DFT results

rhombohedral MnCd3S2Se2 (R-3m, rhombohedral); HSE06; magnetization M 0.62 μ_B/atom
rhombohedral FeRbF6 (R-3, rhombohedral); r²SCAN; bulk modulus B0 19 GPa
trigonal In8N3As4Bi (P3m1, trigonal); PBEsol; density of states N(E) averaged over approximately EF ± 0.4 eV 0.213 states/eV per atom
orthorhombic Ti8SiGeC4S2 (Imm2, orthorhombic), under an applied pressure of 16 GPa; r²SCAN; longest Ti–neighbour distance in the first coordination sphere 2.106 angstrom; change in cell volume -7.426 %
tetragonal GaAu4Ca2Ge3 (P-4m2, tetragonal); PBEsol+SOC; density of states N(E) averaged over approximately EF ± 0.2 eV 0.399 states/eV per atom
orthorhombic Tl2WMoO8 (Immm, orthorhombic); PBEsol+DMFT; max. long-lived d moment (PM state) 0.651 μB; maximum short-time (τ = 0) d-shell moment 1.686 μB; m*/m_band 1.565
CrO (P42/mmc), -2.4% biaxial strain in the (001) plane; MACE-MPA-0 (machine-learned potential) (remark: doubtful: it relaxed to a cell whose proportions differ from the given one's by over 8%); energy difference ΔE with respect to the unstrained lattice 10.16 meV atom⁻¹; average in-plane normal stress (+ tensile, − compressive) -5.371 GPa
Pd3Cu3Ga2 (Pmmm); PET-OMat-S (machine-learned potential); bulk modulus B0 144 GPa
YZr4O10 (I4/m); PBEsol; density of states N(E) averaged over approximately EF ± 0.4 eV 0.511 states/eV per atom
tetragonal Sr5Se4Te (I4/m, tetragonal); revPBE0; computed energy gap 3.68 eV
cubic GaLuO3 (Pm-3m, cubic); BEEF-vdW; lowest zone-centre optic mode frequency (negative when imaginary) -167.0 cm^-1
D019 SnV3 (P6_3/mmc, hexagonal), -1.5% (0001) biaxial strain, out-of-plane dimension fixed; SG4; density of states N(E) averaged over approximately EF ± 0.2 eV 1.357 states/eV per atom; energy difference ΔE with respect to the unstrained lattice 8.405 meV atom⁻¹; average in-plane normal stress (+ tensile, − compressive) -5.829 GPa
BaPbHfNbO6 (P4/nmm); PBEsol (remark: doubtful: the average over energy may be far from the value at the Fermi level itself, and can even change the other way); density of states N(E) averaged over approximately EF ± 0.4 eV 0.323 states/eV per atom
monoclinic Au2SiSe3 (Cc, monoclinic); r²SCAN; Debye temperature (elastic) 157.7 K
monoclinic ZnAu2SiS3Te (Cm, monoclinic); HSE06; computed direct band gap 1.200 eV
rhombohedral PdTa (R-3m, rhombohedral); HSE06; formation energy from the elements -0.17 eV per atom
rhombohedral Hg3CdS3Se (R3m, rhombohedral); TASK; density of states N(E) averaged over approximately EF ± 0.2 eV 0.396 states/eV per atom
tetragonal ZnLa2Si (P4/mmm, tetragonal); SevenNet-0 (machine-learned potential); formation energy from the elements -0.47 eV per atom
tetragonal Pt9FeTi2 (P4/mmm, tetragonal); LDA (remark: not the ground state; doubtful: it includes the strain energy of another functional's geometry); formation energy from the elements -0.65 eV per atom
tetragonal Cd4S2SeTe (I-42m, tetragonal); Stillinger-Weber (force field); transverse sound velocity vt of the polycrystalline aggregate 2.416 km/s; Debye temperature (elastic) 264.2 K
A15 V3Si (Pm-3n), +1.5% uniaxial strain along [111]; PBEsol; density of states N(E) averaged over approximately EF ± 0.2 eV 1.480 states/eV per atom; energy difference ΔE with respect to the unstrained lattice 1.513 meV atom⁻¹; uniaxial stress (+ tensile, − compressive) 2.761 GPa
orthorhombic Sn3SiC (Ima2, orthorhombic), under an applied pressure of 4 GPa; PBEsol (remark: doubtful); density of states N(E) averaged over approximately EF ± 0.2 eV 0.292 states/eV per atom
tetragonal Cr2SmSi2 (I4/mmm, tetragonal); MACE-MPA-0 (machine-learned potential); formation energy from the elements -0.40 eV per atom
monoclinic Cu2Ni8Mn (C2/m, monoclinic); r²SCAN; volume 10.9 A^3/atom
Ir6Ge2Si (P-62m); rMS-RPBEl; formation energy from the elements -0.08 eV per atom
monoclinic C10H4F3NO2S (P2_1/c, monoclinic); HSE06+D3(BJ) (remark: doubtful); orientationally averaged effective hole mass (harmonic average) 5.272 m_0
InMoW2Se3 (P21/m); r²SCAN; formation energy from the elements -0.37 eV per atom
orthorhombic MnCu3Se2S2 (Cmm2, orthorhombic); r²SCAN; formation energy from the elements -0.43 eV per atom
monoclinic C5H12N2S (P2_1/c, monoclinic), under an applied pressure of 2 GPa; LDA; volume 7.2 A^3/atom [expt.: C5H12N2S (P21/c) at ambient pressure: volume 9.82 Å³/atom (293 K, diffraction)]
tetragonal GaAlRh2Fe2Ti2 (P-4m2, tetragonal); PBEsol+DMFT; max. long-lived d moment (PM state) 0.086 μB; maximum short-time (τ = 0) d-shell moment 1.677 μB; m*/m_band 1.380
rhombohedral Zn4Cd2MgTe7 (R3m, rhombohedral); PBEsol; volume 30.4 A^3/atom
tetragonal CoAu2Sr2O2Se2 (I4/mmm, tetragonal); SevenNet-l3i5 (machine-learned potential) (remark: without LO-TO splitting); highest phonon wavenumber at q = 0 (without LO–TO splitting) 332 cm^-1